DFT results

Task: estimate the r²SCAN result for a (110) slab of Ag₂CdGeS₄ in Pna2₁, #33 (S-terminated, with Ag₃GeS beneath, from the bulk band edges).
Answer: conduction band minimum below the vacuum level 4.85 eV

Task: estimate the r²SCAN result for V_Cs× in CsHIF₇ in P-1, #2 (Cs-rich).
Answer: defect formation energy (no ionic relaxation) 7.66 eV and change in total magnetization 1 μ_B

Task: estimate the r²SCAN result for the (100) surface of L12 Mg3In in Pm-3m (ending in MgIn over 2 Mg).
Answer: electron work function 3.94 eV

Task: estimate the r2SCAN with HSE06 band edges result for N_Te in Pr₂O₂Te (praseodymium oxytelluride) in I4/mmm, #139.
Answer: number of unpaired electrons (q = +1) 0.00, number of unpaired electrons (q = 0) 1 and number of unpaired electrons (q = -1) 0.00

Q: What does HSE give for S_P in Ag₂Cd₃P₁₀ in R3m, #160 (9b position, fractional coordinates 0.18, 0.82, 0.24) (remark: further charges may be stable)?
A: The (1-/1+) CTL above the VBM is 1.30 eV and the (1-/1+) CTL below the CBM is 0.22 eV.

Task: estimate the r²SCAN result for the (101) surface of PbGaO(BO3) in Pnma (ending in O over B, Pb, 2 O, Pb and O, from the bulk band edges).
Answer: ionization potential 7.01 eV

Task: estimate the r²SCAN result for a random alloy of Sc0.25Y0.75VO4 in I41/amd.
Answer: average Sc–O nearest-neighbor distance 2.27 Å and average Y–O nearest-neighbor distance 2.36 Å

Task: estimate the HSE result for Ga vacancy in InGaO3 in R-3.
Answer: (3-/2-) CTL above the VBM 2.08 eV and (3-/2-) CTL below the CBM 1.34 eV

Q: What does r2SCAN+U give for NiTa2O6 in P42/mnm?
A: The V/N is 11.3 Å^3/atom.
When it is measured, the volume is 11.33 Å³/atom (diffraction).

Task: estimate the r2SCAN+rVV10 result for a random solid solution of ZrSe₂.₆₆₇S₀.₃₃₃ in P2₁/m, #11.
Answer: formation energy from the elements -1.26 eV per atom

Q: What does r2SCAN+rVV10 with HSE06 band edges give for F on S's site in P2S7 in P21/c (site 4e at 0.45 0.1 0.62)?
A: The (1-/1+) CTL above the VBM is 1.64 eV and the (1-/1+) CTL below the CBM is 1.32 eV.

Task: estimate the HSE result for a (201) slab of CsSbF₄ (cesium tetrafluoroantimonate(III)) in Pbam, #55 (terminated by half a plane of F, with F beneath, from the bulk band edges).
Answer: conduction band minimum below the vacuum level 1.54 eV

Q: What does DD-RSH-CAM give for Si_Zr in polar orthorhombic zirconia (remark: further charges may be stable)?
A: The (2-/1-) CTL above the VBM is 5.52 eV and the (2-/1-) CTL below the CBM is 0.93 eV.

Task: estimate the r²SCAN result for a random alloy of Be0.75Mn0.25Se in F-43m.
Answer: formation energy from the elements -0.89 eV per atom

Task: estimate the r²SCAN result for the (001) surface of SrFe2As2 in I4/mmm (ending in half a plane of Sr over As).
Answer: surface energy γ 0.70 J/m^2

Task: estimate the r2SCAN+rVV10 with HSE06 band edges result for Liᵢ in Y₂Te₃ (yttrium(III) telluride) in R-3m, #166 (optimal growth conditions for forming the defect).
Answer: defect formation energy at mid-gap 0.00 eV